DFT results

We ran PBEsol on Ca4PSbO (I4mm) ((001)-plane biaxial strain: +0.8%) and found that its mean electron effective mass is 0.25 electron masses.
In the lab, C (Fd-3m) shows a volume of 5.67 Å³/atom (303 K, diffraction). When C (Fd-3m) is calculated with LDA, the volume is 5.6 Å³ per atom.
We ran RPBE on TaAl (R-3m) and found that its density of states within about 0.2 eV of the Fermi level is 0.639 states/eV per atom and its mean Fermi velocity is 4.748 10⁵ m/s.
When MgCuP (Pnma) (+1% biaxial strain in the (100) plane) is calculated with SevenNet-l3i5 (machine-learned potential) (remark: without LO-TO splitting), the highest zone-center phonon frequency is 289 cm⁻¹.
When NaMnH3 (Pm-3m) (+1.5% biaxial strain in the (111) plane) is calculated with LDA (VWN) (remark: not the ground state), the net magnetic moment is 0.00 μB per atom.
We ran PBE on V5BSi3 (P63/mcm) and found that its lattice constant a is 7.210 Å and its lattice constant c is 4.842 Å.
When In2AlSc3N6 (P31m) (in the unit cell of Ga3AlIn2N6) is calculated with PBEsol, the mean electron effective mass is 0.28 electron masses.
When a 2D sheet of TiSSe is calculated with PBEsol, the mean distance to the nearest neighbour is 2.441 Å, the height between the outermost atoms is 2.971 Å, the lattice constant a is 3.410 Å and the mean distance from the Ti site to its 6 nearest neighbours is 2.469 Å.
We ran HSE06@PBE on γ-Ca2SiO4 ((010)-plane biaxial strain: +2.4%) and found that its theoretical smallest direct gap is 6.031 eV.
We ran PET-OMAD-S (machine-learned potential) on Mg2STe (P3m1) ((11-20)-plane biaxial strain: -1.2%) and found that its lowest optical phonon at the zone centre (negative if imaginary) is 55.64 cm⁻¹.
We ran LDA (VWN) on SnAl3 (P63/mmc) (in the unit cell of Ti3Sn) and found that its density of states within about 0.2 eV of the Fermi level is 0.443 states/eV per atom.
When SnPdAuIn (F-43m) is calculated with LDA, the density of states within about 0.2 eV of the Fermi level is 0.513 states/eV per atom and the mean Fermi velocity is 7.404 10⁵ m/s.
Experimentally, PbSe (rock salt, Fm-3m) has a bulk modulus of 47.9 GPa (298 K, high-pressure neutron powder diffraction). We ran PET-OMAD-S (machine-learned potential) on PbSe (Fm-3m) (in the unit cell of BaSe) and found that its bulk modulus is 16 GPa.
When Sn2CuAg5 (Pmm2) (under biaxial strain of -3% in the (100) plane, other dimensions fixed) is calculated with PBEsol, the theoretical band gap is 0.00 eV.
We ran PBE on In4SrBaSb4 (P-3m1) and found that its formation energy is -0.49 eV per atom.
When chalcopyrite ZnGeAs2 (I-42d) (+3% biaxial strain in the (001) plane) is calculated with r2SCAN, the strain normal to the (001) plane is -2.863 %.